Calculated properties

Within PBE, CoPt2Ni in Cmmm (+2% biaxial strain in the (010) plane, other dimensions held) is found to have a D(E) averaged from about 0.2 eV below to about 0.2 eV above E$_{F}$ of 1.344 states/eV per atom, an avg. Fermi velocity v$_{F}$ of 2.792 10⁵ m/s, a spin polarization around the Fermi energy of -68.25 %, a largest atomic spin magnetic moment of 2.005 μB, an elastic strain energy of 15.97 meV per atom and a mean in-plane stress σ$_{∥}$ (positive = tensile) of 8.893 GPa.

Within PBE, Na2CaOF2 in P4/mmm (+1% uniaxial strain along [001], other dimensions held) is found to have a computed E$_{g}$ (direct) of 2.207 eV.

Lu$_{2}$CaS$_{4}$ (lutetium calcium sulfide) in No. 227 was studied in PBE, where its minimum optical phonon frequency ω$_{min}$ at the Γ point (imaginary modes negative) equals 51.19 cm-1, its average ε$_{∞}$ equals 4.987, its polarization-averaged long-wavelength refractive index equals 2.233 and its refractive index difference n$_{e}$ − n$_{o}$ equals 0.000.

CsLiCuF4 in P4/mmm was studied in rVV10, where its formation energy from the elements equals -2.32 eV/atom.

Within PBEsol, HfZr$_{4}$C$_{2}$N$_{3}$ in No. 160 (8 GPa) is found to have an a-axis length of 3.217 Å, a c-axis length of 39.34 Å, a ρ of 8.609 g/cm3, an average nearest-neighbor distance ⟨d$_{NN}$⟩ of 2.260 Å and a mean bond length between the Zr site and its 6 nearest neighbours of 2.279 Å.

the Co-Fe compound CoFe in No. 35 was studied in PBEsol, where its a-axis length equals 2.784 Å, its unit cell dimension b equals 3.960 Å, its c-axis length equals 11.82 Å, its ρ equals 8.774 g/cm3, its average nearest-neighbor distance ⟨d$_{NN}$⟩ equals 2.407 Å and its shortest Co–neighbor distance in the first coordination shell equals 2.400 Å. Experiment gives CoFe (wairauite, Pm-3m) a density of 8.23 g/cm³ (calculated from X-ray cell).

GeSb$_{2}$Te$_{4}$ in No. 166 (-1.2% biaxial strain parallel to (0001)) was studied in PET-OMat-S (machine-learned potential), where its elastic strain energy equals 0.456 meV per atom and its mean in-plane stress σ$_{∥}$ (positive = tensile) equals -0.181 GPa.

Within r2SCAN, In$_{6}$Ga$_{2}$Te$_{7}$S in No. 38 (1 GPa) is found to have a computed E$_{g}$ of 0.00 eV.

Within PBE, Cd$_{3}$Be$_{3}$SSe$_{5}$ in No. 156 is found to have a ρ of 4.846 g/cm3, an average nearest-neighbor distance ⟨d$_{NN}$⟩ of 2.345 Å, an a-axis length of 3.950 Å, a c-axis length of 20.07 Å and a mean bond length between the Be site and its 4 nearest neighbours of 2.330 Å.

TaSF2 in P4/mmm (-1% biaxial strain in the (001) plane) was studied in r2SCAN, where its computed E$_{g}$ equals 0.00 eV.

PbZrO$_{3}$ (lead zirconium oxide) in No. 38 was studied in LDA, where its volume per atom equals 14.1 Å³ per atom. Experiment gives it a volume of 14.36 Å³/atom (diffraction).

the Ti-Nb-Co compound TiNb$_{3}$Co$_{8}$ in No. 115 was studied in PBEsol, where its volume per atom equals 12.1 Å³ per atom.